Computed values

Formula, Space group, measured, Method, Mean atomic volume [Å³ per atom]
InScO3, No. 155, -, SevenNet-l3i5 (machine-learned potential), 12.6
V2MnCo, P4/mmm, -, vdW-DF-cx, 11.6
Bi2ZnS4, No. 122, -, DFT-PBE, 26.5
Ca2Sn2SiGeO10, C2, -, DFT-PBEsol, 12.6
LaScTaNbO8, No. 82, -, MACE-MPA-0 (machine-learned potential), 12.9
zinc-blende GaSb, F-43m, -, MACE-MPA-0 (machine-learned potential), 29.8
Sn3SSeTe, No. 156, -, MACE-MPA-0 (machine-learned potential), 28.4
beta-AlGaO3, -, -, SevenNet-0 (machine-learned potential), 10.4
InScGaAlO6, R3, -, DFT (LDA), 10.3
Li4Cl3F, No. 221, -, DFT (LDA), 13.9
VCoSi, Pnma, "volume 12.23 Å³/atom (293 K, diffraction)", PET-OMat-S (machine-learned potential), 12.1
BeTe, F-43m, -, DFT (LDA), 21.6
4Hc-TaSe2, -, volume 21.75 Å³/atom (diffraction), PBE+D3(BJ), 21.1
BaPbSO6, No. 216, -, DFT-PBE, 15.9
corundum-type In2O3, -, volume 12.61 Å³/atom (diffraction), DFT-PBE, 13.2
EuIn2Bi2, P-3m1, -, PET-OMat-S (machine-learned potential), 34.6
ordered Zn0.5Cd0.25Hg0.25Se, No. 111, -, PET-OMAD-S+D3(BJ) (machine-learned potential), 24.4
TaV, No. 65, -, PET-OMAD-S (machine-learned potential), 15.4
marcasite-type FeSe2, Pnnm, volume 16.58 Å³/atom (diffraction), MACE-MPA-0 (machine-learned potential), 16.3
Ga3AsSb2, No. 156, -, CHGNet 0.3.0 (machine-learned potential), 27.7
MgPb, Pmma, -, SevenNet-0 (machine-learned potential), 26.6
Co3Ag, No. 59, -, PET-OMat-S (machine-learned potential), 12.7
HfNb2Zr3C3N3, No. 157, -, PET-OMAD-S (machine-learned potential), 11.6
Na6AuAgO4, No. 65, -, DFT-r2SCAN, 17.8
ordered InAl0.75Ga0.25O3, No. 146, -, MACE-MPA-0 (machine-learned potential), 11.0
NiPd2Co, P-6m2, -, DFT-PBE, 13.4
Bi2O2Se, I4/mmm, volume 18.49 Å³/atom (diffraction), DFT-PBE, 19.1
ordered Hf0.2Ti0.2Zr0.6N, No. 44, -, PET-OMat-S (machine-learned potential), 11.6
YMn6Sn3SiGe2, No. 187, -, DFT-PBE, 15.9
gray tin (Sn), -, volume 34.19 Å³/atom (diffraction), WC, 35.5
ordered Sc0.75Al0.25N, No. 221, -, DFT-r2SCAN, 10.8
WRuO4, Cmmm, -, DFT-PBEsol, 10.7